Calculated properties

* Na$_{3}$ReO$_{4}$ (I$\bar{4}$2m): MACE-MPA-0 (machine-learned potential) (remark: without LO-TO splitting) highest phonon wavenumber at q = 0 (without LO–TO splitting) 816 1/cm
* HgZn3S3Te (R3m), -1.6% uniaxial strain along [1-100]: HSE06 hybrid DFT (remark: doubtful: the gap is so narrow that the bands may be crossed or inverted) calculated E$_{g}$ (direct) 0.227 eV
* RuPt2Au (P4/mmm): LAK electronic density of states near the Fermi level (within about 0.2 eV) 1.072 states/eV per atom, avg. Fermi velocity v$_{F}$ 3.510 10⁵ m/s
* BaMgPt$_{2}$Al (I$\bar{4}$m2): DFT (PBEsol) (remark: without LO-TO splitting) highest phonon wavenumber at q = 0 (without LO–TO splitting) 294 1/cm
* Rb2I2BrCl (Cm), +3.38% shear strain between [001] and [010]: DFT (PBEsol) minimum optical phonon frequency ω$_{min}$ at the Γ point (imaginary modes negative) 21.80 1/cm, orientationally averaged electronic relative permittivity ε$_{r}$,∞ 3.448, orientationally averaged refractive index in the long-wavelength limit 1.857
* Cs4ZnAsP (R3m): r2SCAN meta-GGA volume per atom 44.6 A^3/atom
* Ca$_{2}$In$_{3}$GaTe$_{8}$ (Pm): PET-OMat-S (machine-learned potential) arithmetic mean of the Voigt and Reuss shear moduli 9.39 GPa, Young's modulus (Voigt–Reuss–Hill average) 24.88 GPa, VRH Poisson's ratio 0.325, polycrystalline longitudinal sound velocity 2.640 km/s, polycrystalline transverse sound velocity 1.344 km/s, Debye temperature from elastic wave velocities 137.6 K
* Cs$_{3}$CuF$_{6}$ (P$\bar{1}$), at 4 GPa: HSE12 volume per atom 18.8 A^3/atom
* BaYF$_{5}$ (P4/mmm), -2.25% biaxial strain in the (001) plane, other dimensions held: r2SCAN meta-GGA (remark: without LO-TO splitting) highest phonon wavenumber at q = 0 (without LO–TO splitting) 450 1/cm
* BaNiRhP$_{2}$ (I$\bar{4}$m2): HSE06 hybrid DFT electronic density of states near the Fermi level (within about 0.2 eV) 0.551 states/eV per atom
* Sr2Au2ZnSi5 (Amm2), -0.5% uniaxial strain along [100]: DFT (PBEsol) electronic density of states near the Fermi level (within about 0.2 eV) 0.364 states/eV per atom, strain energy per atom 0.110 meV/atom, axial stress under uniaxial loading (tensile positive) -0.354 GPa
* ScTi$_{2}$B$_{4}$ (Immm): BEEF-vdW volume per atom 10.3 A^3/atom
* Co$_{8}$N (Fm$\bar{3}$m), +4.5% shear strain between [001] and [110]: r2SCAN meta-GGA (remark: without LO-TO splitting) highest phonon wavenumber at q = 0 (without LO–TO splitting) 524 1/cm
* SnSi$_{7}$C$_{8}$ (P$\bar{4}$m2): r2SCAN meta-GGA minimum optical phonon frequency ω$_{min}$ at the Γ point (imaginary modes negative) 113.0 1/cm, average lattice thermal conductivity at room temperature 168.8 W/m·K, 300 K lattice thermal conductivity (LTC) transverse to the c axis 216.3 W/m·K, κ$_{ph}$ ∥ c at room temperature 73.87 W/m·K, directionally averaged lattice thermal conductivity at room temperature without isotope scattering 205.1 W/m·K
* SiTe (Cmc21): evGW@r²SCAN calculated E$_{g}$ (direct) 1.323 eV
* WPt (Pmma): mBEEF E$_{f}$ -0.31 eV atom⁻¹
* In$_{2}$AlN$_{3}$ (P$\bar{3}$m1), -1.6% biaxial strain in the (0001) plane: SCAN volume per atom 10.8 A^3/atom
* Hg$_{3}$Te$_{2}$F$_{2}$ (I2$_{1}$3): SevenNet-l3i5 (machine-learned potential) volume per atom 26.7 A^3/atom
* HfSnO4 (Cmmm), -1.5% biaxial strain in the (001) plane: DFT (PBEsol) minimum optical phonon frequency ω$_{min}$ at the Γ point (imaginary modes negative) 97.77 1/cm, average lattice thermal conductivity at room temperature 28.84 W/m·K, directionally averaged lattice thermal conductivity at room temperature without isotope scattering 29.32 W/m·K
* NiGaGe (P4/nmm): MACE-MPA-0 (machine-learned potential) volume per atom 14.9 A^3/atom
* MgCdSeTe (R3m), at 3 GPa: PBEsol on HSE06 bands + spin-orbit coupling (remark: doubtful) direction-averaged μ$_{e}$ at room temperature 470.5 cm²/(V s), electron mobility (⊥ c, 300 K) 458.3 cm²/(V s)
* MgHf$_{2}$O$_{5}$ (Cmcm): PET-OMat-S+D3(BJ) (machine-learned potential) volume per atom 13.2 A^3/atom
* 27R-SiC, +3% uniaxial strain along [1-100], other dimensions held: DFT (PBEsol) minimum optical phonon frequency ω$_{min}$ at the Γ point (imaginary modes negative) 96.93 1/cm
* KSbS$_{2}$ (C2/c), +0.75% uniaxial strain along [010]: MVS calculated E$_{gap}$ 2.14 eV [experimental value: unstrained KSbS2 (C2/c): band gap 1.67 eV (polycrystal, 300 K, database entry flagged as not calculated)]
* Fe$_{3}$GaPb$_{2}$ (P6/mmm): LAK electronic density of states near the Fermi level (within about 0.4 eV) 0.457 states/eV per atom, max. atomic spin moment m$_{s}$ 2.768 Bohr magnetons
* Cd$_{4}$Zn$_{3}$S$_{6}$Se (R3m), +0.5% biaxial strain in the (0001) plane: HSE06 hybrid DFT calculated E$_{g}$ (direct) 1.731 eV, strain energy per atom 0.399 meV/atom, average in-plane stress (tensile positive) 0.541 GPa
* BeZn$_{3}$S$_{4}$ (P$\bar{4}$m2): WC volume per atom 17.9 A^3/atom
* CoPtBr$_{6}$ (R$\bar{3}$): HSE06 hybrid DFT (remark: doubtful) hole effective mass (harmonic mean over directions) 0.871 m0
* GeS$_{2}$ (I$\bar{4}$2d), +1.2% uniaxial strain along [110]: MACE-MPA-0 (machine-learned potential) (remark: without LO-TO splitting) highest phonon wavenumber at q = 0 (without LO–TO splitting) 351 1/cm
* SeO$_{2}$ (Aea2): r²SCAN+rVV10 calculated E$_{gap}$ 1.52 eV
* HfGeSe (P4/nmm): DFT (PBEsol) bulk modulus B$_{0}$ 124 GPa
* NaMoCl6 (R-3): r2SCAN meta-GGA E$_{f}$ -1.28 eV atom⁻¹